BCr (space group Cmcm) by DFT-PBE -> shear modulus 222.6 GPa, Young's modulus 536 GPa
BiFHfO₃ (space group Pc) by DFT-HSE06 -> calculated band gap 4.1 eV
Ag₄EuPd (space group R3m) by DFT-r2SCAN -> volume 20 Å³ per atom
Cu₂MgO₄Tl₂ (space group I4/mmm) by r2SCAN+rVV10 -> density 7.02 g/cm³, energy above competing phases 155 meV/atom, cohesive energy 4.01 eV/atom
MgNaSb (space group F-43m) by r2SCAN+rVV10 -> density 3.40 g/cm³, energy above competing phases 69 meV/atom, cohesive energy 2.49 eV/atom
Fe₄S₄Tl (space group I4/mmm) by r2SCAN+rVV10 -> volume 18 Å³ per atom
CoFeSiV (space group F-43m) by DFT-r2SCAN -> volume 11 Å³ per atom
GaNaO₆Ti₂ (space group Amm2), compare: mixture by PBEsol against the same mixture -> energy in PBEsol above the mixture of its competing phases 43 meV per atom
RbCuO2 (space group Cmcm) by DFT-PBE -> volume 20 Å³ per atom; vs observed: volume 19.50 Å³/atom (diffraction)
BaIrK₃O₅ (space group P1) by DFT-r2SCAN -> density 5.02 g/cm³, cohesive energy 4.16 eV/atom
AlF₆LiRb₂ (space group P-3m1) by DFT-r2SCAN -> density 3.63 g/cm³
Cl₆K₃Lu (space group R-3c) by DFT-PBE -> formation energy -2.2 eV per atom